First-principles data

With GAM, we obtain for the (11-20) surface of Hf3TiBi2P2 [P3m1] (7.5 Å film) a calculated band gap of 0.0 eV.
Calculations on Sr2NiCu [R3m] with BEEF-vdW yield a density of electronic states g(E) within roughly 0.4 eV on either side of the Fermi level of 0.690 states/eV per atom.
With r2SCAN+D3(BJ), we obtain for a nanosheet of 1T-tantalum ditelluride [P-3m1] (1 layer) a mean nearest-neighbour distance of 2.792 Å, an out-of-plane distance between the outermost atoms of 3.598 Å and an a-axis length of 3.697 Å.
With r²SCAN, we obtain for Ge-site In (8-fold site) in PdNi5PtGe4 [P3m1] (1 in 12) a density of electronic states g(E) within roughly 0.4 eV on either side of the Fermi level of 0.521 states/eV per atom.
With vdW-DF2, we obtain for PbZnSe2 [P63mc] a calculated band gap of 0.7 eV.
Calculations on Mg2ZnV2O8 [C2/m] with HSE06 yield an E_f of -2.4 eV/atom.
Calculations on the neutral Te vacancy (site 3 of 3) in Mo2STe3 [P3m1] (24-atom cell, from the pure elements) with HSE06 (remark: doubtful: it includes the strain energy of another functional's geometry) yield a ΔE_f of 2.5 eV.
Calculations on As-site Ga in Y6MnAs2 [P31m] (1 in 6) with PBEsol+DMFT yield a maximum long-time d-shell magnetic moment in the paramagnetic phase of 0.898 μB and a maximum instantaneous local moment of a d shell of 2.400 μB.
Calculations on a nanosheet of 3R-tungsten disulfide (4 layers) with TASK (remark: doubtful) yield an E_vac − E_VBM of 5.3 eV. As measured, WS2 (R3m) has an ionisation energy of 5.74 eV (film, 1 layer).
Calculations on the (0 1 0) surface of SrPt2SnAs [P21/m] (4.5 Å film) with rMS-RPBEl yield a calculated band gap of 0.0 eV.
With PBEsol, we obtain for a (101) thin film of PdAuAl4 (about 14 Å thick ({111} on the underlying cubic axes)) a work function φ of 4.4 eV.
Calculations on the neutral Au vacancy in TiAu2Sn [P4/mmm] (32-atom cell) with HSE06 yield a density of electronic states g(E) within roughly 0.4 eV on either side of the Fermi level of 0.542 states/eV per atom.
With PBEsol, we obtain for Zr4PdAu [P4/mmm] an incompressibility of 134 GPa.
Calculations on the (1 0 0) surface of Na2AgPO4 [I-42m] (7.2 Å film) with PBEsol yield an E_vac − E_VBM of 3.9 eV.
With PBEsol, we obtain for a (11-20) thin film of KTl (about 11 Å thick, with Ga for the outermost Tl) a density of electronic states g(E) within roughly 0.2 eV on either side of the Fermi level of 0.543 states/eV per atom.
Calculations on the (0 0 1) surface of SrPdP [P213] (12.7 Å film) with HSE06 yield a calculated band gap of 0.0 eV.